Calculated properties

1. Y₆CrGe in Pmmn, No. 59: DFT (r2SCAN) largest atomic moment 4.03 μB, magnetisation 0.28 T, size of the spin polarisation at Fermi level 25 %, lead of parallel spins over the best other order 167 meV per magnetic atom
2. PdSnGe in P4/nmm, No. 129: DFT (r2SCAN) volume 19.2 Å³ per atom
3. LuYCo₂C₂ in Pmmm, No. 47: DFT (r2SCAN) volume 14.8 Å³ per atom
4. cobalt(II) bromide in Pnnm, No. 58: r2SCAN+rVV10 calculated band gap 1.17 eV; vs measured: CoBr2 (P-3m1): band gap = 3.0 eV (film, 1 layer, scanning tunnelling spectroscopy)
5. Fe₇(BF₄)₂F₁₉ in R-3, No. 148: r2SCAN+U volume 12.6 Å³ per atom
6. ScGa₂N₃ in I4/mmm, No. 139: DFT (r2SCAN) formation energy -0.80 eV per atom
7. Fe₂Rh₃Al₅ in P4/mmm, No. 123: DFT (r2SCAN) magnetic moment 0.00 μB per atom
8. TcMn₄OsZn₂C (010) in Pmmm, No. 47: DFT (r2SCAN) surface energy 2.02 J/m²
9. La₃O₄ in Pnma, No. 62: DFT (r2SCAN) magnetic moment 0.00 μB per atom
10. MnNiAl₂ in P4/mmm, No. 123: r2SCAN with spin-orbit coupling in second variation orbital moment of the most magnetic atom in r2SCAN 0.013 μB
11. Zn₃MoO₆ in P1, No. 1: the learned potential PET-MAD, at its own relaxed structure and not DFT's volume in a learned potential, at its own relaxed structure 13.19 Å³ per atom, formation energy in a learned potential, at its own relaxed structures -1.681 eV per atom, energy above rivals in a learned potential, at its own relaxed structures 176 meV per atom
12. LiCuFeNbO₅ in C2, No. 5: hybrid DFT (HSE06) calculated band gap 1.96 eV
13. Nb₄Se₃O₁₆ in P1, No. 1: the learned potential PET-MAD, at its own relaxed structure and not DFT's volume in a learned potential, at its own relaxed structure 14.93 Å³ per atom, formation energy in a learned potential, at its own relaxed structures -1.987 eV per atom, energy above rivals in a learned potential, at its own relaxed structures 53 meV per atom
14. Cu₃SF in P2₁/m, No. 11: r2SCAN+rVV10 volume 15.2 Å³ per atom
15. α-Sr₂CrO₄ in I4/mmm, No. 139: DFT (r2SCAN) volume 12.8 Å³ per atom; vs measured: Sr2CrO4 (Pna21): volume = 14.80 Å³/atom (diffraction)
16. VCrMn₄Ge₂C₂ in Amm2, No. 38: DFT (r2SCAN) (remark: the magnetic order is undecided) magnetic moment 1.30 μB per atom
17. KZnGaP₂ in I-4m2, No. 119: DFT (r2SCAN) density 3.56 g/cm³, energy above competing phases 85 meV/atom, cohesive energy 2.87 eV/atom
18. NdNi2SbO6 in C2/m: r2SCAN+U+rVV10 density 6.34 g/cm³, energy above competing phases 305 meV/atom
19. lithium aluminum hydride in Pnc2, No. 30: hybrid DFT (HSE06) calculated band gap 4.64 eV
20. Tl₂MoO₆ in P2₁/c, No. 14: DFT (r2SCAN) volume 13.0 Å³ per atom
21. TiGe₂O₆ (110) in C2/c, No. 15: DFT (r2SCAN) surface energy 0.64 J/m²
22. CrHf₄N₃ in Pbcm, No. 57: DFT (r2SCAN) largest atomic moment 3.60 μB, magnetisation 0.00 T, size of the spin polarisation at Fermi level 0.00 %, lead of parallel spins over the best other order -93 meV per magnetic atom
23. Cr₂ZrGeTe₆ in Fdd2, No. 43: hybrid DFT (HSE06) calculated band gap 0.54 eV
24. Fe₃₂AsSe₈S₂₃ in Cm, No. 8: DFT (r2SCAN) formation energy -0.49 eV per atom
25. Cs5ZrTiF13 in P3m1: hybrid DFT (HSE06) calculated band gap 4.71 eV
26. CuNiRu₂O₆ in P-1, No. 2: r2SCAN+U calculated band gap 0.07 eV
27. Ca3Zr4As3 in P21/m: DFT (r2SCAN) density 4.76 g/cm³, energy above competing phases 374 meV/atom, cohesive energy 4.42 eV/atom, states at Fermi level 0.30 per eV per atom
28. Ac₂Cu₂O₅ in P4₂/m, No. 84: r2SCAN+U formation energy -2.39 eV per atom
29. Ca3TiO5 in Cc, no spin: DFT (r2SCAN) volume 13.0 Å³ per atom
30. Zr2MoAl in Fm-3m: DFT (r2SCAN) density 6.62 g/cm³, energy above competing phases 87 meV/atom, cohesive energy 5.41 eV/atom, states at Fermi level 0.60 per eV per atom
31. Cs₂NiFeO₄ in P2₁, No. 4: r2SCAN+U formation energy -1.47 eV per atom
32. Bi₂SiS₅ in I4/mmm, No. 139: r2SCAN+rVV10 magnetic moment 0.00 μB per atom